[DFT (PBEsol)] K2VCl3F (Immm), (010) surface, 4.9 Å film (remark: not the ground state): max. atomic spin moment m_s = 2.293 μB
[r2SCAN+rVV10] tetragonal Cs2MnF2Cl4 (I4/mmm, tetragonal), (1 0 0)-oriented surface, d_slab = 6.9 Å: max. atomic spin moment m_s = 2.659 μB
[HSE03] monoclinic CaFeO2Cl (C2/m, monoclinic) (remark: not the ground state): max. atomic spin moment m_s = 4.033 μB
[r2SCAN+rVV10] monoclinic TlCuBiCl6 (C2, monoclinic), (1 0 0)-oriented surface, d_slab = 3.5 Å: max. atomic spin moment m_s = 0.562 μB
[r2SCAN+rVV10] clinopyroxene manganese metagermanate (remark: not the ground state): max. atomic spin moment m_s = 4.373 μB; vs observed: ordered moment 4.29 μB (for Mn, 4 K, neutron powder diffraction)
[r2SCAN+rVV10] monoclinic YFeF6 (C2/m, monoclinic), free-standing 2D crystal, 1 monolayer: max. atomic spin moment m_s = 4.180 μB
[HSE06 hybrid DFT] monoclinic Li2MnTeO6 (C2, monoclinic): max. atomic spin moment m_s = 2.735 μB
[r2SCAN meta-GGA] orthorhombic Cs4AuBr3 (Cmmm, orthorhombic), tellurium on the bromine site (Te_Br) (site 1 of 2), 1 of 12 replaced (remark: doubtful: two programs disagree under PBEsol): max. atomic spin moment m_s = 0.795 μB
[r2SCAN meta-GGA] orthorhombic Mg16PSe15 (Imm2, orthorhombic): max. atomic spin moment m_s = 0.488 μB
[HISS] rhombohedral Cr2Ti3CN4 (R3m, rhombohedral): max. atomic spin moment m_s = 2.574 μB
[HSE06+D3(BJ)] NpSeO5 (P21/m), sheet, 1 layer: max. atomic spin moment m_s = 0.806 μB
[HSE06 hybrid DFT] Cr4SnS8 (F-43m): max. atomic spin moment m_s = 2.977 μB
[LDA+U] Mg2PbMnO6 (R3): max. atomic spin moment m_s = 2.976 μB
[HISS] trigonal SrFeO6I (P312, trigonal), (11-20)-oriented surface, d_slab = 10.4 Å (remark: not the ground state): max. atomic spin moment m_s = 3.283 μB
[r2SCAN meta-GGA] monoclinic CaCoTeO5 (C2/c, monoclinic), (1 1 0)-oriented surface, d_slab = 10.1 Å: max. atomic spin moment m_s = 2.506 μB
[DFT (PBEsol)] AgSnMnTe3, (001)-oriented slab, film thickness ~9 Å, plane indexed on the ordered lattice, S replacing the outermost Te atoms: max. atomic spin moment m_s = 3.813 μB
[DFT (PBEsol)] cubic CrAsSe (P213, cubic): max. atomic spin moment m_s = 2.858 μB, VRH Poisson's ratio = 0.258, polycrystalline longitudinal sound velocity = 5.318 km/s, v_t (polycrystal) = 3.038 km/s, elastic Debye temperature θ_D = 381.8 K
[r2SCAN+D3(BJ)-ATM] tetragonal Fr4TeO5 (I4, tetragonal), tantalum on the tellurium site (Ta_Te), 1 of 4 replaced (remark: doubtful: the cell's symmetry or starting geometry may have kept it from a lower structure): max. atomic spin moment m_s = 0.255 μB
[HSE06 hybrid DFT] cubic molybdenum(IV) oxide (Fm-3m, cubic), (1 1 0)-oriented surface, d_slab = 8.7 Å (remark: doubtful: two programs disagree under PBEsol): max. atomic spin moment m_s = 1.452 μB
[DFT (PBEsol)] tetragonal MnFeGa (I4mm, tetragonal), (1 1 0)-oriented surface, d_slab = 9.2 Å (remark: doubtful: the cells may be in different spin or electronic states, so their differences needn't come from the stated change): max. atomic spin moment m_s = 2.534 μB
[vdW-DF-cx] 1T-platinum(IV) sulfide (P-3m1, trigonal), zinc on the platinum site (Zn_Pt), 1 of 9 replaced: max. atomic spin moment m_s = 0.000 μB
[DFT (PBEsol)] La2ZnIrO6 (P21/c), (010) surface, 8.6 Å film: max. atomic spin moment m_s = 0.461 μB
[HISS] triclinic CoSb2O3Br2 (P-1, triclinic) (remark: not the ground state): max. atomic spin moment m_s = 2.664 μB
[HSE06 hybrid DFT] tetragonal Ir2CoNi (I-4m2, tetragonal), (1 0 0)-oriented surface, d_slab = 3.6 Å: max. atomic spin moment m_s = 2.190 μB
[DFT (PBEsol)] double perovskite MgNd2TiO6, (0 1 0)-oriented surface, d_slab = 5.6 Å: max. atomic spin moment m_s = 2.848 μB
[HSE06 hybrid DFT] K2AgVSe4 (Fddd), (100) surface, 7.3 Å film: max. atomic spin moment m_s = 2.353 μB
[r2SCAN meta-GGA] rhombohedral nickel monoxide (R-3m, rhombohedral): max. atomic spin moment m_s = 1.556 μB; vs observed: ordered moment 1.8 μB (NaCl type, rhombohedrally distorted, for Ni)
[r2SCAN+rVV10] monoclinic MnAuO3 (P21/m, monoclinic), (1 0 0)-oriented surface, d_slab = 4.4 Å (remark: not the ground state): max. atomic spin moment m_s = 3.384 μB
[TM] hexagonal WMo2VTe8 (P-6m2, hexagonal) (remark: doubtful: the moment doesn't fit the electron count, so bands are partly filled on this k-mesh): max. atomic spin moment m_s = 0.970 μB
[LAK] tetragonal Al2BP2As (I-4m2, tetragonal), germanium on the boron site (Ge_B), 1 of 5 replaced: max. atomic spin moment m_s = 0.139 μB
[HSE06 hybrid DFT] trigonal FeCoNi2 (P-3m1, trigonal): max. atomic spin moment m_s = 3.163 μB
[GAM] cubic nickel orthogermanate (Fd-3m, cubic): max. atomic spin moment m_s = 1.529 μB; vs observed: ordered moment 2.2 μB (spinel, for Ni, neutron diffraction)